Computed values

Formula, Space group, Case, Method, Remark, Result, experiment
delta-HAlO2, Pmn2_1, -, r²SCAN+rVV10, -, volume 7.0 A^3/atom, volume = 7.05 Å³/atom (diffraction)
mercury gallium telluride, I-4, in the unit cell of HgIn2Te4, r2SCAN, -, hole effective mass (harmonic mean over directions) 0.221 m0, -
HgMgS2, P-4m2, uniaxial strain ε = -3% along [001], PBEsol, -, electron band mass 0.14 m0, -
perovskite AlTi3C, -, ε_biax = -1.5% in the (001) plane, r2SCAN, -, "D(E) averaged from about 0.2 eV below to about 0.2 eV above EF 0.561 states/eV per atom; polarization-averaged intraband plasma energy 3.217 eV; ab-plane unscreened plasma frequency 3.107 eV; Drude ħω_p (c-axis component) 3.426 eV; direction-averaged resistivity scaling figure of merit (ρ0λ) 15.86 10⁻¹⁶ Ω m²; bulk resistivity × MFP, basal plane 16.89 10⁻¹⁶ Ω m²", -
LuScP2O8, I-4m2, -, PBEsol, -, hole effective mass (harmonic mean over directions) 2.742 m0; G_Hill 76.86 GPa; VRH Young's modulus 198.8 GPa; highest zone-center phonon frequency of the computed cell 1075 1/cm; alloy formation enthalpy from the I41/amd parent compounds LuPO4 and ScPO4 9.564 meV per atom; Poisson's ratio νH in the Hill approximation 0.293, -
Janus SnSSe, P3m1, +2% biaxial strain in the (0001) plane, SevenNet-l3i5+D3(BJ) (machine-learned potential), -, E(ε) − E(0) 6.747 meV per atom; average in-plane stress (tensile positive) 2.097 GPa, -
2H delafossite silver indium oxide, -, -, PBEsol, -, elastic stiffness c33 316.5 GPa; elastic stiffness c44 11.53 GPa; Poisson's ratio νH in the Hill approximation 0.382, -
rock-salt ZnS, Fm-3m, -, LDA (VWN), doubtful, D(E) averaged from about 0.2 eV below to about 0.2 eV above EF 0.157 states/eV per atom, -
In3P2As, I-4m2, -, GFN1-xTB (tight binding), -, min. optical phonon freq. at Γ (imag. as negative) 36.88 1/cm, -
TiIrCoAl, P4mm, -, PET-OMat-S (machine-learned potential), -, elastic stiffness c44 99.29 GPa; Poisson's ratio νH in the Hill approximation 0.318; longitudinal wave velocity of the polycrystalline aggregate 5.364 km/s; shear sound speed (polycrystalline) 2.770 km/s; θD from the mean sound velocity 387.2 K, -
wurtzite ZnO, P63mc, +2.4% biaxial strain in the (0001) plane, HSE06@PBE, -, calculated band gap Eg 2.55 eV, "unstrained ZnO (wurtzite, P63mc): band gap = 3.37 eV (bulk)"
calcite-type cadmium carbonate, -, -, PBE0@PBE, -, calculated band gap Eg 5.47 eV, -
3C-silicon carbide, -, uniaxial strain ε = +1% along [110], LDA, -, electron band mass 0.29 m0, "unstrained SiC (zincblende, F-43m): electron mass = 0.31 m_e"
HfSiC2, P3m1, -, SevenNet-0 (machine-learned potential), -, formation energy per atom -0.24 eV/atom, -
CsCl-type RhMg, Pm-3m, -, r2SCAN, -, electron-phonon mass enhancement parameter λ 0.185; mean free path of electrons at 300 K 18.41 nm, -
Al2CuRh, P4/mmm, -, PET-OMat-S (machine-learned potential), -, min. optical phonon freq. at Γ (imag. as negative) 126.2 1/cm, -
fcc Ca, Fm-3m, -, LDA, -, volume 38.0 A^3/atom, volume = 43.34 Å³/atom (diffraction)
B2AsSb, P-4m2, +2.4% biaxial strain in the (001) plane, PBE, without LO-TO splitting, highest-frequency Γ mode without LO–TO splitting 628 1/cm, -
hexagonal close-packed lutetium, -, pressurized to 2 GPa, PBE, -, D(E) averaged from about 0.2 eV below to about 0.2 eV above EF 1.658 states/eV per atom, -
AuCu3-type In3Y, -, "+1% equibiaxial strain in (001), other strain components zero", PBEsol, -, ⟨dNN⟩ 3.244 Å; shortest Y–neighbor distance in the first coordination shell 3.244 Å; distance from yttrium to the furthest atom in its first coordination sphere 3.261 Å, -
TiMo3, P4/mmm, -, PBEsol, -, room-temperature resistivity 6.9 micro-ohm cm, -
zinc-blende aluminum arsenide, -, -, PET-OMat-S+D3(BJ) (machine-learned potential), -, lattice thermal conductivity (κxx + κyy + κzz)/3 at 300 K 76.05 W/(m·K); directionally averaged lattice thermal conductivity at 300 K without isotope scattering 76.05 W/(m·K), "thermal conductivity = 84 W/(m K) (sphalerite, 300 K)"
zinc-blende InP, F-43m, -, PET-OMAD-S (machine-learned potential), -, lattice thermal conductivity (κxx + κyy + κzz)/3 at 300 K 59.24 W/(m·K); directionally averaged lattice thermal conductivity at 300 K without isotope scattering 59.86 W/(m·K), thermal conductivity = 70 W/(m K) (cubic)
tungsten phosphide, P6_3/mmc, -, PBE, -, calculated band gap Eg 0.00 eV, "WP (Pnma): band gap = 0 eV (a metal, no gap)"
NbHfN2, P-6m2, -, r2SCAN, -, K0 300 GPa, -
L12 scandium trialuminide, -, -, LDA, without LO-TO splitting, highest-frequency Γ mode without LO–TO splitting 344 1/cm, -
hexagonal lanthanum oxysulfide, -, ε_biax = +2.4% in the (0001) plane, PBEsol, -, volume 19.8 A^3/atom, unstrained La2O2S (P-3m1): volume = 19.70 Å³/atom (diffraction)
α′-Ag3In, Pm-3m, -, LAK, -, calculated band gap Eg 0.00 eV, -
ScAlN2, P4/mmm, +2.4% uniaxial strain along [110], B3LYP, -, calculated band gap Eg 2.30 eV, -
Zn2MgTe3, P3m1, -, LDA, -, electron band mass 0.10 m0, -
Cs2AgBiBr6, Fm-3m, -, PBEsol, without LO-TO splitting, highest-frequency Γ mode without LO–TO splitting 175 1/cm, "highest zone-centre phonon = 175 cm⁻¹ (single crystal, Raman spectroscopy at 532 nm)"
fluorite-type LuH2, Fm-3m, "+2.25% biaxial strain in the (001) plane, other dimensions held", vdW-DF-cx, -, D(E) averaged from about 0.2 eV below to about 0.2 eV above EF 0.198 states/eV per atom; average electron speed at the Fermi level 7.111 10⁵ m/s; E(ε) − E(0) 7.003 meV per atom; average in-plane stress (tensile positive) 4.601 GPa, -